Calculated properties

Crystal & Space group & Case & Theory & Remark & Result & experiment \\
\hline
CH$_6$F$_6$N$_3$As & R$\bar{3}$m & at 1.5 GPa & rVV10 & - & volume 9.0 A^3/atom & - \\
CsRbLi2Br4 & Imm2 & - & vdW-DF-C09 & - & m$_e$* 0.37 m₀ & - \\
Se1 Yb1 & Pm$\bar{3}$m & - & SevenNet-l3i5 (machine-learned potential) & - & volume 23.0 A^3/atom & Se1 Yb1 (Fm-3m): volume = 22.67 Å³/atom (diffraction) \\
Ag2CuNTe4 & I-4 & - & PET-MAD-S 1.6 (machine-learned potential) & doubtful: it relaxed to a cell whose proportions differ from the given one's by over 8% & volume 25.4 A^3/atom & - \\
Pt6 Si1 Sr2 & C2/m & -1.5% uniaxial strain along [100] & MACE-MPA-0 (machine-learned potential) & - & volume 18.9 A^3/atom & - \\
Hf5Ru3 & P4/mmm & on the lattice of Ti5Ru3 & r²SCAN & - & bulk modulus B$_0$ 333 GPa & - \\
Pb3 S4 Se4 W1 & R3m & - & mBEEF & - & reflectance R at λ = 589 nm 36.70 %; real refractive index (589 nm) 3.236; k at 589 nm 1.583; real refractive index (193 nm) 1.392; k at 193 nm 1.954 & - \\
Hg5 Te7 Zn2 & R$\bar{3}$m & - & r²SCAN & - & volume 27.0 A^3/atom & - \\